Calculated properties

| Formula | Space group | System | Functional | Remark | Result | experiment |
|---|---|---|---|---|---|---|
| scheelite ZrGeO4 | - | [100]–[001] shear strain: +2.25% | r²SCAN | doubtful | hole mass (harmonic mean over directions) 1.479 m_e | - |
| LuOH | No. 216 | - | MACE-MPA-0 (machine-learned potential) | - | bulk modulus 136 GPa | - |
| beta-Ge3N4 | - | (11-20) biaxial strain, ε = +3% | DD-r2SCANH | - | calculated band gap 3.79 eV | - |
| Xe | No. 229 | - | LDA | - | calculated band gap 5.83 eV | Xe (Fm-3m): band gap = 9.33 eV (limit of the j=3/2 exciton series) |
| LuInS3 | No. 36 | - | r2SCAN+D3(BJ) | - | hole mass (harmonic mean over directions) 0.597 m_e | - |
| LuWN3 | No. 161 | - | GGA-PBEsol | - | static dielectric constant 66.3 | - |
| WMo2Ni2 | No. 107 | - | GGA-PBEsol | - | formation energy -0.01 eV/atom | - |
| NaAg2AlCl6 | No. 146 | (10-10) plane strained biaxially by +2.4%, remaining dimensions unchanged | GLLB-SC | - | calculated smallest direct gap 5.142 eV | - |
| 18R-ZnS | - | - | GGA-PBEsol | doubtful | onset of strong absorption (10 per μm) 3.587 eV; extinction coefficient at 589 nm 0.020 | - |
| Mg6Zr3Sc5 | No. 38 | 50% unlike-species pairs, Amm2 ordering | GGA-PBEsol | - | formation energy -0.05 eV/atom | - |
| CF3I | No. 64 | at a pressure of 0.5 GPa | LDA | - | electron effective mass 6.72 m_e | - |
| S | Pm-3m | - | GW (G0W0 from PBEsol) | doubtful | mean Fermi velocity 15.47 10⁵ m/s | - |
| C2H6Br5SeTa | Cmc21 | - | PET-MAD-S 1.6+D3(BJ) (machine-learned potential) | - | formation energy -0.60 eV/atom | - |
| In8Al2P8BiSb | Pm | +2% biaxial strain in the (010) plane, other dimensions held | r²SCAN | - | calculated band gap 0.00 eV | - |
| SiSn | P63mc | - | GGA-PBEsol | - | bulk modulus 62 GPa | - |
| CrFe2Si3 | Cmmm | - | HSE12s | - | calculated band gap 0.00 eV | - |